Simulation summary

Compound, Space group, Case, Functional, Remark, Atomic volume [Å³ per atom], expt.
rhombohedral Si5GeSn4, "R3m, No. 160", -0.5% (10-10) biaxial strain, GFN1-xTB (tight binding), -, 26.3, -
MgZrNi2, P42/mmc, -, DFT-r2SCAN, -, 15.3, -
trigonal Ru5Pt2Si2Ge2, "P3m1, No. 156", -, DFT-PBEsol, -, 14.6, -
CrTiF6, R-3, -, DFT-PBEsol, -, 12.7, -
rhombohedral AlB4N3P2, "R3m, No. 160", -, PET-MAD-S 1.6 (machine-learned potential), -, 9.1, -
Bi6S2Se2Te5, C2/m, -, rev-vdW-DF2, -, 32.1, -
Mg2Ga2S5, P-3m1, -2% biaxial strain in the (0001) plane, r2SCAN+D3(BJ), -, 19.1, -
Ga2Al6N6AsP, Cm, +3% uniaxial strain along [100], SOGGA, -, 13.1, -
tetragonal BaSr2AlO4F, "I4/mcm, No. 140", -, DFT-r2SCAN, -, 14.8, -
trigonal B5AlP5As, "P3m1, No. 156", uniaxial strain ε = +3% along [11-20], DFT-PBEsol, -, 13.4, -
rhombohedral Na2CuSnCl6, "R3, No. 146", under 1 GPa, MACE-MPA-0 (machine-learned potential), -, 24.3, -
tetragonal Ta3Ag2, "I4/mmm, No. 139", -, DFT-PBEsol, -, 17.2, -
orthorhombic CaPdSn2, "Cmcm, No. 63", -, DFT-PBEsol, -, 22.6, -
orthorhombic Cr3C2 (chrome carbide), "Cmcm, No. 63", +3% (001) biaxial strain, DFT-r2SCAN, -, 9.1, unstrained Cr3C2 (Pnma): volume = 8.98 Å³/atom (diffraction)
monoclinic In2Si2O7 (indium disilicate), "C2/m, No. 12", uniaxial strain ε = -1.6% along [001], DFT-r2SCAN, -, 12.0, "unstrained In2Si2O7 (C2/m): volume = 11.89 Å³/atom (300 K, diffraction)"
α-nickel molybdate, -, +0.8% (100) biaxial strain, SevenNet-l3i5 (machine-learned potential), -, 12.9, -
hexagonal TaCrPt6, "P-6m2, No. 187", -, MACE-MPA-0 (machine-learned potential), -, 15.5, -
orthorhombic Cu2GeSe3 (copper germanium selenide), "Cmc2_1, No. 36", -1% (010) biaxial strain, PET-OMat-S (machine-learned potential), -, 22.0, "unstrained Cu2GeSe3 (Cc): volume = 21.48 Å³/atom (293 K, diffraction)"
orthorhombic BaAg2Pd, "Cmcm, No. 63", +1.6% (100) biaxial strain, SG4, -, 24.3, -
orthorhombic BaSrCdP2, "Cmc2_1, No. 36", -, DFT-r2SCAN, -, 28.7, -
orthorhombic CrHfCN, "Imma, No. 74", -, DFT-PBEsol, doubtful: it relaxed to a cell whose proportions differ from the given one's by over 8%, 10.4, -
tetragonal Ru6AlSi, "P4/mmm, No. 123", -, DFT-PBEsol, -, 13.4, -
orthorhombic Lu2Sc6SbAs7, "Imm2, No. 44", uniaxial strain ε = +2% along [010], DFT-PBEsol, -, 21.3, -
rhombohedral Sn5STe4, "R3m, No. 160", +3% (11-20) biaxial strain, DFT-PBEsol, -, 30.6, -
hexagonal V4NiGaC2, "P-6m2, No. 187", -, mBEEF, -, 11.2, -
monoclinic TaO2 (tantalum dioxide), "P2_1/c, No. 14", -, DFT-r2SCAN, -, 11.7, TaO2 (I41/a): volume = 11.31 Å³/atom (diffraction)
monoclinic NiAgCu2, "P2/m, No. 10", +2% (100) biaxial strain, EAM (force field), -, 13.6, -
orthorhombic URuB4, "Cmmm, No. 65", -, DFT-r2SCAN, -, 10.0, -
monoclinic La4Rh4InGa, "C2/m, No. 12", -, DFT-PBEsol, -, 22.1, -
rhombohedral Pb4CdS3Se2, "R3m, No. 160", -0.75% (11-20) biaxial strain, DFT-HSE06, -, 26.1, -
triclinic C4H5BrN2O, "P-1, No. 2", under 3 GPa, r2SCAN+D3(BJ), -, 9.3, "C4H5BrN2O (P-1) at ambient pressure: volume = 11.53 Å³/atom (293 K, diffraction)"
tetragonal Zr4NbC4, "I4/m, No. 87", -, DFT-PBEsol, -, 13.7, -